With MS2, we obtain for TiAsH (F-43m) an electronic density of states near the Fermi level (within about 0.2 eV) of 0.664 states/eV per atom and an avg. Fermi velocity v$_F$ of 1.945 10⁵ m/s.
Calculations on AlP (P4$_2$/mnm) with RS-DDH yield a theoretical band gap E$_g$ of 2.60 eV. In the lab, AlP (F-43m) shows a band gap of 2.4 eV (300 K).
With r²SCAN, we obtain for In$_2$Ga$_3$P$_4$Sb (R3m) (+1.6% biaxial strain in the (0001) plane, other dimensions held) a strain energy per atom of 6.288 meV atom⁻¹ and a mean in-plane normal stress in the tension-positive convention of 2.510 GPa.
Calculations on SnCdSeTe (Pmc2$_1$) (on the lattice of SnGeSeTe) with SCAN+rVV10 yield an electronic density of states near the Fermi level (within about 0.2 eV) of 0.122 states/eV per atom.
With r²SCAN+SOC, we obtain for Cu$_3$Se$_2$ (R32) a mean atomic volume of 16.8 A^3/atom. Experimentally, Cu3Se2 (P-421m) has a volume of 17.56 Å³/atom (diffraction).
With GFN1-xTB (tight binding), we obtain for B$_5$N$_3$PAs (Imm2) (at 8 GPa) a mean atomic volume of 8.1 A^3/atom.
With LDA, we obtain for BaSr$_2$Mg (P4/mmm) a product of resistivity and electron mean free path in the ab plane of 23.64 10⁻¹⁶ Ω m² and an out-of-plane (c-axis) ρλ product of 30.43 10⁻¹⁶ Ω m².
Calculations on Sb$_4$Se$_4$BrCl$_3$ (P3m1) with r²SCAN+D3(BJ) yield a lowest q = 0 optical phonon frequency ν$_{opt}$ (minus sign if imaginary) of 36.48 cm⁻¹.
Calculations on AlSCl (P3m1) (+0.5% uniaxial strain along [1-100]) with LDA yield a theoretical minimum direct band gap of 3.752 eV.
With vdW-DF3-opt2, we obtain for Ga$_2$Al$_2$As$_2$PSb (P2) a formation energy from the elements of -0.35 eV atom⁻¹.
Calculations on CuC$_2$N$_2$S$_2$ (P-1) with HSE06 (remark: doubtful: it includes the strain energy of another functional's geometry) yield a formation energy from the elements of 0.27 eV atom⁻¹.
Calculations on Ta$_2$S$_5$ (Cmmm) with HSE06 yield a formation energy from the elements of -0.68 eV atom⁻¹.